We ran HSEsol on CdZn₂Te₃ (I-4m2) (+1.5% shear strain between [001] and [110]) and found that its calculated band gap is 1.87 eV.
When TiSiO4 (P2) (+3% biaxial strain in the (100) plane) is calculated with PBEsol+U, the calculated band gap is 4.18 eV.
We ran r2SCAN meta-GGA on Nb2AsP (Imm2) (+2% biaxial strain in the (100) plane) and found that its calculated band gap is 0.00 eV.
When 33R-SiC (R3m) (+0.8% uniaxial strain along [0001]) is calculated with GFN1-xTB (tight binding), the calculated band gap is 2.26 eV. In the lab, unstrained SiC (33R, R3m) shows a band gap of 3.0 eV.
We ran GW (G0W0@PBE) on ZrGeO₄ (P-4m2) (at 12 GPa) and found that its calculated band gap is 2.59 eV.
When Ag₅PS₄Cl₂ (Amm2) is calculated with DFT (PBEsol), the calculated band gap is 1.19 eV. Experimentally, it has a band gap of 2.71 eV (powder, UV-vis-NIR diffuse reflectance).
When ScInAl₄N₆ (Cm) is calculated with DFT (PBE), the calculated band gap is 2.91 eV.
When CsLiS (P6₃/mmc) is calculated with r2SCANh, the calculated band gap is 3.48 eV.
We ran DFT (PBEsol) on Al₂B₂N₃P (Pmm2) (at 1 GPa) and found that its calculated band gap is 1.42 eV.
When InBN₂ (Amm2) is calculated with DFT-LDA, the calculated band gap is 0.53 eV.
When LiAuTe (P63/mmc) is calculated with DFT (PBEsol), the calculated band gap is 0.00 eV.
When theta-TaN is calculated with DFT-LDA, the calculated band gap is 0.00 eV. In experiments on TaN (ε, hexagonal, P-62m), the band gap is 0 eV (a metal, no gap).
We ran DFT (PBE) on Cu2WS2Se2 (Fmm2) (at 6 GPa) and found that its calculated band gap is 0.50 eV.
When YSc₂In₂N₅ (R3m) is calculated with DFT-LDA, the calculated band gap is 0.60 eV.
When Hg₂PCl (P3m1) is calculated with optB88-vdW, the calculated band gap is 0.00 eV.
When WSSe (P-3m1) (+3% biaxial strain in the (0001) plane, other dimensions held) is calculated with revPBE, the calculated band gap is 0.69 eV. Measurements on WSSe (P3m1) find an optical gap of 1.9 eV (film, 1 layer, 0 K, photoluminescence).
We ran DFT (PBE) on InAlO₃ (P6₃/mmc) (on the lattice of InGaO3) and found that its calculated band gap is 1.67 eV.
We ran HSE06@PBE on GeSnO₂ (P4mm) and found that its calculated band gap is 1.34 eV.
We ran HSE06@PBE on xanthoconite Ag₃AsS₃ (-2% uniaxial strain along [001]) and found that its calculated band gap is 2.63 eV. In experiments on unstrained Ag3AsS3 (R3c), the band gap is 2.0 eV (approximate).
We ran DFT (PBEsol) on Cu2PdSn (F-43m) and found that its calculated band gap is 0.00 eV.
We ran HSE06@PBE on RbCaInP2 (P-4m2) (+1.2% biaxial strain in the (001) plane) and found that its calculated band gap is 1.49 eV.
We ran DFT (PBEsol) on TaVS₅ (P2/m) and found that its calculated band gap is 0.00 eV.
We ran DFT (PBEsol) on InGaN₂ (P3m1) (+3% biaxial strain in the (11-20) plane, other dimensions held) and found that its calculated band gap is 0.00 eV. As measured, In0.5Ga0.5N (alloy, wurtzite, P63mc) has a band gap of 1.75 eV (film, 295 K, optical absorption).
We ran DFT (PBEsol) on Ge₂Sb₂Te₅ (Cm) (+3.6% biaxial strain in the (100) plane, other dimensions held) and found that its calculated band gap is 0.00 eV. In experiments on unstrained Ge2Sb2Te5 (hexagonal, P-3m1), the optical gap is 0.5 eV.